Computed values

Sb8Se9S3 in P-1, (001) surface by r²SCAN+rVV10 → semilocal electron affinity 4.03 eV, semilocal ionisation energy 5.18 eV
Ge<sub>3</sub>P<sub>4</sub> in P-43m, #215, (100) surface by r²SCAN+rVV10 → semilocal electron affinity 4.99 eV, semilocal ionisation energy 5.32 eV
cadmium selenide in P6<sub>3</sub>mc, #186, (11-20) surface by r²SCAN+rVV10 → semilocal electron affinity 4.97 eV, semilocal ionisation energy 6.00 eV; vs observed: CdSe (hexagonal, P63mc): electron affinity = 4.95 eV; CdSe (phase not stated): ionisation energy = 6.62 eV (photothreshold)
zircon-type lutetium orthovanadate in I4<sub>1</sub>/amd, #141, (100) surface by r²SCAN+rVV10 → semilocal electron affinity 4.79 eV, semilocal ionisation energy 8.11 eV
Bi4O7 in P-1, (110) surface by r²SCAN+rVV10 → semilocal electron affinity 3.20 eV, semilocal ionisation energy 4.89 eV
monoclinic yttrium oxide in C2/m, #12, (20-1) surface by r²SCAN+rVV10 → semilocal electron affinity 2.00 eV, semilocal ionisation energy 6.57 eV; vs observed: Y2O3 (Ia-3): electron affinity = 1.84 eV
hexagonal gallium nitride, (10-10) surface by r²SCAN+rVV10 → semilocal electron affinity 3.69 eV, semilocal ionisation energy 6.01 eV; vs observed: electron affinity = 4.06 eV ((10-10) face, scanning tunnelling spectroscopy in vacuum); GaN (P63mc): ionisation energy = 7.5 eV (p-type; sum of electron affinity and band gap)
HgCd2Te3 in Cc, (010) surface by r²SCAN+rVV10 → semilocal electron affinity 4.61 eV, semilocal ionisation energy 5.32 eV
pyrochlore dysprosium stannate, (110) surface by r2SCAN (remark: 4f levels left out) → semilocal electron affinity 2.86 eV, semilocal ionisation energy 6.47 eV
γ-CsPbI3 in Pnma, (101) surface by r2SCAN → semilocal electron affinity 3.15 eV, semilocal ionisation energy 6.03 eV; vs observed: CsPbI3 (orthorhombic perovskite, Pnma): ionisation energy = 6.25 eV (film, UPS with fitted band onset)
zinc oxysulfate in Cmcm, #63, (001) surface by r2SCAN (remark: from the mean of two faces 0.8 eV apart; about 1.7 eV more on a face of like energy) → semilocal electron affinity 3.04 eV, semilocal ionisation energy 7.20 eV
LuAlO3 in Pnma, (100) surface by r²SCAN+rVV10 (remark: about 0.6 eV less on a face of like energy) → semilocal electron affinity 0.41 eV, semilocal ionisation energy 7.16 eV
BeLiBO<sub>3</sub> in P-1, #2, (001) surface by r²SCAN+rVV10 → semilocal electron affinity -0.18 eV, semilocal ionisation energy 6.81 eV
CsTlO2 in P63/mmc, (11-22) surface by r²SCAN+rVV10 (remark: about 1.2 eV less on a face of like energy) → semilocal electron affinity 2.54 eV, semilocal ionisation energy 3.97 eV
As2S3 in P-1, (001) surface by r²SCAN+rVV10 → semilocal electron affinity 3.64 eV, semilocal ionisation energy 5.54 eV
TmHI<sub>2</sub> in P6<sub>3</sub>/mmc, #194, (0001) surface by r²SCAN+rVV10 (remark: 4f levels left out) → semilocal electron affinity 2.71 eV, semilocal ionisation energy 5.91 eV
BiCd<sub>4</sub>O<sub>10</sub>B<sub>3</sub> in Cm, #8, (20-1) surface by r²SCAN+rVV10 (remark: from the mean of two faces 0.3 eV apart) → semilocal electron affinity 3.10 eV, semilocal ionisation energy 5.82 eV
Ga<sub>4</sub>HgSb<sub>4</sub>Te in R3m, #160, (11-20) surface by r²SCAN+rVV10 → semilocal electron affinity 4.20 eV, semilocal ionisation energy 4.61 eV
barium metaplumbate in Imma, #74, (101) surface by r²SCAN+rVV10 (remark: from the mean of two faces 1.6 eV apart; about 1.6 eV more on a face of like energy) → semilocal electron affinity 4.66 eV, semilocal ionisation energy 4.96 eV
Cd<sub>5</sub>Te<sub>4</sub>S in R3m, #160, (11-20) surface by r²SCAN+rVV10 → semilocal electron affinity 4.75 eV, semilocal ionisation energy 5.45 eV
wolframite-type scandium niobate, (010) surface by r²SCAN+rVV10 → semilocal electron affinity 3.36 eV, semilocal ionisation energy 7.36 eV
SmRbGeSe<sub>4</sub> in P2<sub>1</sub>2<sub>1</sub>2<sub>1</sub>, #19, (001) surface by r²SCAN+rVV10 (remark: 4f levels left out) → semilocal electron affinity 1.89 eV, semilocal ionisation energy 3.91 eV
Sc<sub>3</sub>YO<sub>6</sub> in Ia-3, #206, (111) surface by r2SCAN → semilocal electron affinity 2.26 eV, semilocal ionisation energy 6.43 eV
Ca<sub>2</sub>BaCl<sub>6</sub> in P-31m, #162, (10-11) surface by r²SCAN+rVV10 → semilocal electron affinity 1.71 eV, semilocal ionisation energy 7.96 eV